First-principles data

Q: What does DFT (r2SCAN) give for tellurium in P3121, no. 152?
A: The elastic tensor component C33 is 60.12 GPa, the elastic tensor component C44 is 23.82 GPa, the Poisson's ratio (Voigt–Reuss–Hill average) is 0.218, the polycrystalline longitudinal elastic wave velocity v_l is 2.315 km s⁻¹, the v_t (polycrystal) is 1.390 km s⁻¹ and the Debye temperature Θ_D from the average sound velocity is 138.3 K.
Measurements on it find a C33 of 72.2 GPa (trigonal, single crystal), a C44 of 30.9 GPa (at room temperature, on a single crystal), a Poisson's ratio of 0.33 (hexagonal), a longitudinal speed of sound of 2610 m/s (hexagonal, 293 K), a transverse speed of sound of 1.41 km/s (polycrystal, 98% dense, ultrasonic pulse-echo) and a Debye temperature of 153 K (low-temperature value).

Task: estimate the DFT-PBEsol result for CaRhP in I41md, no. 109.
Answer: elastic tensor component C33 205.9 GPa, elastic tensor component C44 36.69 GPa, Drude plasma energy ħω_p averaged over directions 3.246 eV, in-plane Drude plasma frequency 3.286 eV, free-carrier plasma energy in the c direction 3.164 eV and orientationally averaged ρλ figure of merit 21.63 10⁻¹⁶ Ω m²

Q: What does DFT-PBEsol give for Ba2SrAl2MoO9 in P-3m1, no. 164?
A: The elastic tensor component C33 is 323.6 GPa, the elastic tensor component C44 is 77.35 GPa, the highest zone-center phonon frequency of the computed cell is 767.9 cm^-1, the mixing enthalpy with respect to P-3m1 Sr3Al2MoO9 and P-3m1 Ba3Al2MoO9 is 4.926 meV atom⁻¹, the Poisson's ratio (Voigt–Reuss–Hill average) is 0.271 and the polycrystalline longitudinal elastic wave velocity v_l is 6.703 km s⁻¹.

Q: What does DFT-PBEsol give for Co2InGe2 in P-3m1, no. 164?
A: The elastic tensor component C33 is 355.5 GPa, the elastic tensor component C44 is 48.01 GPa, the Drude plasma energy ħω_p averaged over directions is 3.563 eV, the in-plane Drude plasma frequency is 4.019 eV, the free-carrier plasma energy in the c direction is 2.406 eV and the orientationally averaged ρλ figure of merit is 18.54 10⁻¹⁶ Ω m².

Q: What does DFT-PBEsol give for BeLiVO4 in I-4?
A: The elastic tensor component C33 is 104.2 GPa, the elastic tensor component C44 is 44.50 GPa, the Poisson's ratio (Voigt–Reuss–Hill average) is 0.228, the polycrystalline longitudinal elastic wave velocity v_l is 6.306 km s⁻¹, the v_t (polycrystal) is 3.744 km s⁻¹ and the Debye temperature Θ_D from the average sound velocity is 553.9 K.

Q: What does hybrid DFT (HSE06) give for ScTiO in P4/nmm?
A: The elastic tensor component C33 is 205.8 GPa, the elastic tensor component C44 is 122.1 GPa, the Poisson's ratio (Voigt–Reuss–Hill average) is 0.278, the polycrystalline longitudinal elastic wave velocity v_l is 7.721 km s⁻¹, the v_t (polycrystal) is 4.285 km s⁻¹ and the Debye temperature Θ_D from the average sound velocity is 601.7 K.

Q: What does DFT (LDA) give for NaKPdC2 in P3m1, no. 156?
A: The elastic tensor component C33 is 349.3 GPa, the elastic tensor component C44 is 6.54 GPa and the Poisson's ratio (Voigt–Reuss–Hill average) is 0.332.

Q: What does rev-vdW-DF2 give for PtZrSe3Te in P3m1, no. 156?
A: The elastic tensor component C33 is 31.25 GPa, the elastic tensor component C44 is 18.08 GPa and the Poisson's ratio (Voigt–Reuss–Hill average) is 0.225.